compound  space group  system  functional  volume [Å³/atom]  experimental value
diopside (calcium magnesium metasilicate)  C2/c, No. 15  [010] axis strained uniaxially by -1.5%  PET-OMat-S (machine-learned potential)  11  unstrained CaMgSi2O6 (C2/c): volume 10.98 Å³/atom (diffraction)